According to rev-vdW-DF2, InBN2 (Pmm2) has an atomic volume of 12.5 Å^3/atom. At the GGA-PBEsol level, TiS (P-6m2) (-2% uniaxial strain along [0001]) shows a mean strain normal to the load axis of 0.610 %. According to AM05, CdCrSSe (R3m) has a net spin moment of 0.00 μB per atom. At the GGA-PBE level, HfSiO4 (F-43m) (+2% biaxial strain in the (001) plane, other dimensions held) shows a total energy per atom referenced to zero strain of 12.09 meV/atom and a mean in-plane stress σ$_∥$ (positive = tensile) of 4.215 GPa. According to GGA-PBE, CaBi$_2$O$_4$ (#63) has a mass per unit volume of 7.747 g/cc, an average nearest-neighbor distance of 2.367 Å, a unit-cell edge length a of 3.413 Å, a unit-cell edge length b of 11.48 Å, a unit-cell parameter c of 11.42 Å and a shortest Bi–X distance (X any atom) of 2.313 Å. According to optB88-vdW, Zr$_2$Si$_3$C$_3$Sn$_2$ (#156) (at a pressure of 4 GPa) has a density of states within about 0.2 eV of the Fermi energy of 0.531 states/eV per atom. According to GGA-PBE, Hf$_2$Rh$_3$Zn$_3$ (#99) has a unit-cell edge length a of 3.977 Å, a unit-cell parameter c of 8.086 Å, a mass per unit volume of 11.19 g/cc, an average nearest-neighbor distance of 2.740 Å, a shortest center-to-vertex distance in the Rh coordination polyhedron of 2.673 Å and a d$_{max}$ from Rh to its first coordination shell of 2.832 Å. At the vdW-DF2 level, Li$_2$ScTa (#25) (uniaxially strained by -0.75% along [100]) shows an atomic volume of 19.6 Å^3/atom. According to r²SCAN, Mg$_2$CdZnTe$_4$ (#156) (ordering with P3m1 symmetry, 10% of pairs unlike) (remark: doubtful: it includes the strain energy of another functional's geometry) has a ΔE relative to the P3m1 ordered structure (20% unlike pairs) of -0.995 meV/atom. At the MACE-MPA-0 (machine-learned potential) level, AlGaB$_2$N$_4$ (#111) shows a wavenumber of the lowest-lying optical phonon at the Brillouin zone centre (negative if imaginary) of 245.9 cm-1. At the r2SCAN+D3(BJ) level, Cu$_2$Ga$_2$Se$_3$Te (#160) (remark: doubtful: it includes the strain energy of another functional's geometry) shows an E$_{form}$ of -0.17 eV per atom. At the GGA-PBE level, Ba$_3$Al$_2$Si$_2$ (#71) (biaxially strained by +3% in the (100) plane) shows a density of states within about 0.2 eV of the Fermi energy of 0.441 states/eV per atom, a total energy per atom referenced to zero strain of 13.60 meV/atom and a mean in-plane stress σ$_∥$ (positive = tensile) of 2.157 GPa. At the r²SCAN level, argutite (germanium dioxide) shows an electron band mass of 0.26 m₀. At the GGA-PBEsol level, WMo$_3$N$_4$ (#186) shows a stiffness matrix element C33 of 800.2 GPa, a stiffness matrix element C44 of 300.7 GPa, a Poisson's ratio (Voigt–Reuss–Hill average) of 0.247, a polycrystalline longitudinal elastic wave velocity v$_l$ of 7.820 km/s, a transverse wave speed c$_T$ in a polycrystalline solid of 4.533 km/s and a Debye characteristic temperature from elastic data of 698.7 K. According to vdW-DF, CdSn$_5$O$_6$ (#8) (remark: doubtful: it includes the strain energy of another functional's geometry) has an E$_{form}$ of -1.22 eV per atom. According to r2SCAN+D3(BJ), NbW$_3$Se$_8$ (#25) (uniaxially strained by -3% along [100]) has a d$_{max}$ from Se to its first coordination shell of 2.592 Å and a mean strain normal to the load axis of 0.550 %. At the rigid-ion Morse (force field) level, MgZnO$_2$ (#166) (uniaxially strained by -2.4% along [1-100]) shows a total energy per atom referenced to zero strain of 4.734 meV/atom and a σ$_{uniaxial}$ (tensile > 0) of -6.823 GPa. According to GGA-PBEsol, BaCaZr$_2$O$_6$ (#6) has an E$_{form}$ of -3.34 eV per atom. According to GGA-PBE, Cu2FeSn (Amm2) (at 4 GPa) has a d$_{max}$ from Cu to its first coordination shell of 2.918 Å and a relative volume change of -3.338 %. At the GGA-PBEsol level, CdZnSe$_2$ (#156) shows a unit-cell edge length a of 4.128 Å, a unit-cell parameter c of 6.839 Å, a mass per unit volume of 5.523 g/cc, an average nearest-neighbor distance of 2.493 Å, a shortest center-to-vertex distance in the Zn coordination polyhedron of 2.440 Å and a d$_{max}$ from Zn to its first coordination shell of 2.495 Å. At the LDA level, Zr$_2$Nb$_4$C$_3$N$_3$ (#156) shows a density of states within about 0.4 eV of the Fermi energy of 0.288 states/eV per atom. According to HSE06@PBE, Pb$_8$Cd$_2$S$_5$Te$_5$ (#8) (uniaxially strained by -1% along [100]) has a theoretical minimum vertical band gap of 1.354 eV. At the r²SCAN level, Ca$_2$BiTaO$_6$ (#123) (remark: doubtful) shows a density of states within about 0.2 eV of the Fermi energy of 0.099 states/eV per atom. At the RPBE level, HfNbC$_2$ (#59) shows a theoretical band gap of 0.00 eV. At the GGA-PBE level, K3TaNb2O9 (Cm) (+3% biaxial strain in the (001) plane) shows an electron band mass of 0.55 m₀. At the HSE06 level, KBaTiBiO$_6$ (#216) (at a pressure of 12 GPa) shows a theoretical minimum vertical band gap of 2.470 eV. At the GGA-PBE level, MgCu4Sn (F-43m) shows an atomic volume of 14.8 Å^3/atom. At the GGA-PBEsol level, Sr$_2$ZrTiO$_6$ (#87) shows a mass per unit volume of 5.360 g/cc, an average nearest-neighbor distance of 2.096 Å, a unit-cell edge length a of 5.610 Å, a unit-cell parameter c of 8.077 Å and an average of the 6 shortest interatomic distances from the Zr site of 2.077 Å. Measurements on ZnSiO3 (C2/c) find a volume of 11.05 Å³/atom (diffraction). According to SevenNet-0 (machine-learned potential), zinc metasilicate (ZnSiO$_3$) (#72) (initially orthorhombic Ibam) has an atomic volume of 14.4 Å^3/atom. According to r²SCAN, LiAgTaNbO$_6$ (#5) (remark: doubtful: it includes the strain energy of another functional's geometry) has an E$_{form}$ of -2.44 eV per atom. At the GGA-PBEsol level, Al$_2$MoO$_6$ (#162) shows a stiffness matrix element C13 of 162.4 GPa, a stiffness matrix element C33 of 412.8 GPa, a stiffness matrix element C44 of 211.0 GPa, a Poisson's ratio (Voigt–Reuss–Hill average) of 0.226, a polycrystalline longitudinal elastic wave velocity v$_l$ of 9.841 km/s and a transverse wave speed c$_T$ in a polycrystalline solid of 5.853 km/s. According to RPBE, Ga$_3$V$_3$As$_8$ (#174) has a density of states within about 0.4 eV of the Fermi energy of 0.467 states/eV per atom, a near-E$_F$ spin polarization of 25.67 % and a highest spin magnetic moment among all atomic sites of 0.388 μB.